cubic CsPbCl₃ by HSE => calculated min. direct gap 2.840 eV
LaBi₂O₄Br (space group P4/mmm, no. 123), -0.8% uniaxial strain along [100] by GGA-PBEsol => calculated min. direct gap 1.652 eV
NbTe₂Br₂ (space group P-1, no. 2), +4.5% biaxial strain in the (001) plane, other dimensions held by TASK => calculated min. direct gap 0.924 eV
Hf₃PtSe₈ (space group P-3m1, no. 164), -1.6% biaxial strain in the (0001) plane by HSE06+D3(BJ) => calculated min. direct gap 1.541 eV, strain energy E_s 6.221 meV atom⁻¹, mean in-plane stress (negative in compression) -2.804 GPa
ordered Ga₀.₂Al₀.₈As₀.₆Sb₀.₄ (space group R3m, no. 160) by B1WC => calculated min. direct gap 1.297 eV
AlBP₂ (space group R3m, no. 160) by HSE => calculated min. direct gap 2.384 eV
MoSiGe (space group P3₂12, no. 153), +0.75% biaxial strain in the (0001) plane by HISS => calculated min. direct gap 1.113 eV, strain energy E_s 2.015 meV atom⁻¹, mean in-plane stress (negative in compression) 3.081 GPa
ordered AlP₀.₈As₀.₂ (space group Imm2, no. 44) by GGA-PBEsol => calculated min. direct gap 1.298 eV
CsI2 (space group C2/m) by GW (G0W0 from r2SCAN) => calculated min. direct gap 3.300 eV
ordered LiGaSe₁.₅Te₀.₅ (space group C2, no. 5), +2% biaxial strain in the (010) plane by DD-r2SCANH+SOC => calculated min. direct gap 3.209 eV
NaLi₂BiCl₆ (space group R3, no. 146) by r²SCAN => calculated min. direct gap 4.363 eV
InGa₅P₆ (space group Pmm2, no. 25) by rev-vdW-DF2 => calculated min. direct gap 1.310 eV
MgHg2Zn3S6 (space group P3m1), at 2 GPa by evGW0@r2SCAN => calculated min. direct gap 2.022 eV
delta-GaSe (space group P63mc), +2% uniaxial strain along [11-20] by RS-DDH => calculated min. direct gap 1.687 eV; vs lab value: GaSe (P63mc): band gap 2.3 eV (film, 3 layers, 77 K, scanning tunnelling spectroscopy)
GaAlB2Sb4 (space group Cm) by TPSSh => calculated min. direct gap 0.710 eV
GaBrI2 (space group Cm) by LDA => calculated min. direct gap 1.613 eV
CsAlBiH (space group P3m1) by HSE => calculated min. direct gap 1.151 eV
Mg2GeZnO4 (space group Pmm2), on the lattice of Mg2SnZnO4 by GGA-PBEsol => calculated min. direct gap 2.217 eV
B₂Al₂NP₃ (space group C2, no. 5) by HSE => calculated min. direct gap 0.865 eV, orientationally averaged effective hole mass (harmonic average) 0.324 m_e
ordered In₀.₅Ga₀.₅S₀.₅Se₀.₅ (space group P6₃mc, no. 186) by r²SCAN => calculated min. direct gap 1.203 eV
Cu2ZnSnS4 (space group I-4), +2.4% biaxial strain in the (001) plane by HSE => calculated min. direct gap 1.347 eV, strain energy E_s 5.638 meV atom⁻¹, mean in-plane stress (negative in compression) 1.825 GPa
CsK₂ScP₂O₈ (space group P-3m1, no. 164), -1.2% uniaxial strain along [11-20] by r²SCAN => calculated min. direct gap 4.932 eV
InAl₂N₃ (space group Cc, no. 9), on the lattice of GaAl2N3 by HSE => calculated min. direct gap 3.963 eV
Be2CuGaS4 (space group I-42m) by WC => calculated min. direct gap 2.353 eV